First-principles data

compound; space group; functional; remark; magnetic moment per atom [μB/atom]; measured
MgAl2TiO6; P21; r2SCAN; -; 0.0; -
Sc4MgFe2Ni; No. 160; r2SCAN; the magnetic order is undecided; 0.4; -
B14Se5; No. 8; r2SCAN+rVV10; -; 0.0; -
LaPdSb; No. 186; r2SCAN; -; 0.0; -
SnGeSiS6; No. 2; r2SCAN+rVV10; -; 0.0; -
Cu2MoO5; No. 2; r2SCAN; -; 0.0; -
Mo2O2BrCl5; No. 4; r2SCAN+U+rVV10; -; 0.0; -
CoTiW2S6; No. 149; r2SCAN+rVV10; the magnetic order is undecided; 0.1; -
Y3WN5; C2/m; r2SCAN; -; 0.0; -
Li2VMo3N6; Cm; PBEsol; -; 0.1; -
Ni3SiO5; No. 166; r2SCAN+U; the magnetic order is undecided; 0.2; -
Al2C; No. 166; r2SCAN; -; 0.0; -
SrMnO2(SO4); No. 2; r2SCAN+U; -; 0.0; -
AgAuSe; Cmme; r2SCAN; -; 0.0; -
Mn2VTe5; No. 12; r2SCAN+rVV10; -; 1.1; -
Pd2S; Imma; r2SCAN+rVV10; -; 0.0; -
Co3Pd4B3; No. 186; r2SCAN; -; 0.4; -
TiV5Ga2; No. 47; r2SCAN; -; 0.0; -
CrSnF7; No. 74; r2SCAN+U+rVV10; -; 0.0; -
LiNbO3-type NiTiO3; -; r2SCAN+U; -; 0.0; NiTiO3 (R-3): saturation moment per atom = 0.446 μB (in a saturating field, 1.5 K, pulsed-field magnetisation)
Cu2Te; No. 63; r2SCAN+rVV10; -; 0.0; -
Ga2ZrO5; No. 123; r2SCAN; -; 0.0; -
CaHfO; No. 8; r2SCAN; -; 0.0; -
In2TaO5; Immm; r2SCAN; -; 0.0; -
GdGaO2; C2/m; r2SCAN; -; 0.0; -
Y4N2SeS2; No. 12; r2SCAN; -; 0.0; -
beta-AgGaO2; -; r2SCAN; -; 0.0; -
GeSi2O2; No. 136; r2SCAN; -; 0.0; -
CuHg3AlO5; No. 7; r2SCAN+rVV10; -; 0.0; -
Pd3C2; No. 71; r2SCAN; -; 0.0; -
La2Zn2BN3; No. 7; r2SCAN; -; 0.0; -
K2NaCr3H12; No. 15; r2SCAN; -; 0.0; -